Computed values

TbOsB2 (Pnma); r2SCAN; atomic volume 12.5 Å^3/atom
chromium triiodide (P63/mcm); r2SCAN+U+rVV10; atomic volume 35.5 Å^3/atom
Ga2Si2O7 (C2/m); HSE06; atomic volume 10.4 Å^3/atom
defect chalcopyrite cadmium indium telluride; r2SCAN; atomic volume 36.3 Å^3/atom; vs observed: volume 34.10 Å³/atom (diffraction)
ordered PtSe0.25S0.75 (P-4m2); r2SCAN; atomic volume 19.4 Å^3/atom
Ba2PtIn3 (Cm); r2SCAN; atomic volume 30.7 Å^3/atom
SrPd2P2 (I4/mmm); r2SCAN; atomic volume 17.6 Å^3/atom; vs observed: volume 17.48 Å³/atom (diffraction)
calcium indate (Fd-3m); r2SCAN; atomic volume 14.3 Å^3/atom
Ag5Ga (C2/m); OFR2; atomic volume 16.6 Å^3/atom
Sc4Ir2In5 (P2/m); r2SCAN; atomic volume 21.1 Å^3/atom
LaCu2Al4Si (Pmm2); r2SCAN; atomic volume 17.7 Å^3/atom
Sc4O (I41/amd); r2SCAN+rVV10; atomic volume 19.2 Å^3/atom
yttrium indium oxide (Pnma); r2SCAN+rVV10; atomic volume 12.8 Å^3/atom; vs observed: YInO3 (P63cm): volume 13.86 Å³/atom (diffraction)
BaMg2P2 (P-3m1); r2SCAN+rVV10; atomic volume 24.9 Å^3/atom
Fe6CuInN2 (Fm-3m); r2SCAN; atomic volume 11.3 Å^3/atom
strontium tellurate (Pbcn); r2SCAN+rVV10; atomic volume 15.2 Å^3/atom; vs observed: volume 15.40 Å³/atom (295 K, diffraction)
InBr2 (Pnna); r2SCANh; atomic volume 36.5 Å^3/atom
MgBeSe2 (I-42d); r2SCAN+rVV10; atomic volume 21.1 Å^3/atom
CaAgSb (Pnma); r2SCAN; atomic volume 25.0 Å^3/atom; vs observed: volume 24.75 Å³/atom (diffraction)
ordered GaAs0.25P0.75 (P-43m); HSE06; atomic volume 21.0 Å^3/atom
ordered CuInTe1.5S0.5 (C2); r2SCAN+rVV10; atomic volume 27.4 Å^3/atom
K2ZnSi2O6 (C2221); r2SCAN+rVV10; atomic volume 14.0 Å^3/atom; vs observed: volume 14.29 Å³/atom (293 K, diffraction)
Ba3Lu2O6 (Cmce); r2SCAN; atomic volume 18.0 Å^3/atom
Nd2Ta3Si4 (P21/c); r2SCAN; atomic volume 18.6 Å^3/atom
V8GaC4 (C2/m); r2SCAN; atomic volume 11.1 Å^3/atom
Sm3Rh4As4 (Immm); r2SCAN; atomic volume 19.2 Å^3/atom
Pt5HgP (P4/mmm); r2SCAN; atomic volume 15.9 Å^3/atom
Cu2GeTe2Se (Cc); r2SCAN; atomic volume 25.0 Å^3/atom
CaHf(BO3)2 (R-3); r2SCAN; atomic volume 11.2 Å^3/atom
Pr4AsSe3 (I4/mmm); r2SCAN+rVV10; atomic volume 27.2 Å^3/atom
W5Si3N (P63/mcm); r2SCAN; atomic volume 13.2 Å^3/atom
Zn3Al2S6 (R3); r2SCAN+rVV10; atomic volume 20.4 Å^3/atom